DFT results

When a substitutional S impurity at the Cl site in K₂MgCl₂I₂ [No. 139] (1-in-10 replacement) is calculated with RS-DDH (remark: doubtful), the theoretical max. energy gap near EF is 3.077 eV.
We ran HSE06 hybrid DFT on a substitutional Ba impurity at the K site in K₂LiCrF₆ [No. 225] (1-in-8 replacement) (remark: doubtful: the run may have ended in a false, metastable or unconverged electronic or spin state) and found that its theoretical max. energy gap near EF is 3.946 eV and its theoretical highest occupied to lowest unoccupied eigenvalue gap is 0.431 eV.
We ran r2SCANh on a neutral Ba-site vacancy (8-fold site) in barium thiosilicate [No. 11] (supercell of 28 atoms) (remark: doubtful: the moment doesn't fit the electron count, so bands are partly filled on this k-mesh) and found that its theoretical max. energy gap near EF is 3.634 eV, its theoretical highest occupied to lowest unoccupied eigenvalue gap is 0.000 eV, its net μ_spin per cell is 1 μB and its maximum local spin moment is 0.216 μB.
We ran HISS on ordered GaP₀.₁₂₅As₀.₅Sb₀.₃₇₅ [No. 160] and found that its theoretical max. energy gap near EF is 0.387 eV and its theoretical highest occupied to lowest unoccupied eigenvalue gap is 0.387 eV.
In experiments on undoped SrO (Fm-3m), the band gap is 5.8 eV. When a substitutional Ca impurity at the Sr site in rock salt strontium oxide (1-in-16 replacement) is calculated with r2SCAN meta-GGA, the theoretical max. energy gap near EF is 3.762 eV and the theoretical highest occupied to lowest unoccupied eigenvalue gap is 3.762 eV.
We ran M05 on Ge2S3Se [Cm] and found that its theoretical max. energy gap near EF is 3.589 eV and its theoretical highest occupied to lowest unoccupied eigenvalue gap is 3.589 eV.
As measured, Sr2YTaO6 (P21/c) has an optical gap of 4.7 eV (at room temperature, from the onset of optical absorption). We ran r2SCAN meta-GGA on double perovskite strontium yttrium tantalate and found that its theoretical max. energy gap near EF is 4.428 eV and its theoretical highest occupied to lowest unoccupied eigenvalue gap is 4.428 eV.
We ran TASK on CaCuPtO4 [Imma] and found that its theoretical max. energy gap near EF is 0.819 eV and its theoretical highest occupied to lowest unoccupied eigenvalue gap is 0.819 eV.
When a neutral S vacancy (site 3 of 8) in MgCd4Zn3S8 [Pm] (32-atom cell) is calculated with HSE06 hybrid DFT, the theoretical max. energy gap near EF is 2.175 eV and the theoretical highest occupied to lowest unoccupied eigenvalue gap is 2.175 eV.
When Ba₃Ti₂PbO₉ [No. 38] is calculated with DD-RSH-CAM, the theoretical max. energy gap near EF is 2.505 eV and the theoretical highest occupied to lowest unoccupied eigenvalue gap is 2.505 eV.
When a neutral Li vacancy in RbLiWO4 [I-4] (28-atom cell) is calculated with HSE06 hybrid DFT, the theoretical max. energy gap near EF is 5.976 eV, the theoretical highest occupied to lowest unoccupied eigenvalue gap is 0.189 eV, the net μ_spin per cell is 1 μB and the maximum local spin moment is 0.145 μB.
When a substitutional Pb impurity at the Sc site in K₃ScCl₆ [No. 148] (1-in-4 replacement) is calculated with r2SCANh, the theoretical max. energy gap near EF is 3.077 eV, the theoretical highest occupied to lowest unoccupied eigenvalue gap is 0.863 eV, the net μ_spin per cell is 1 μB and the maximum local spin moment is 0.233 μB.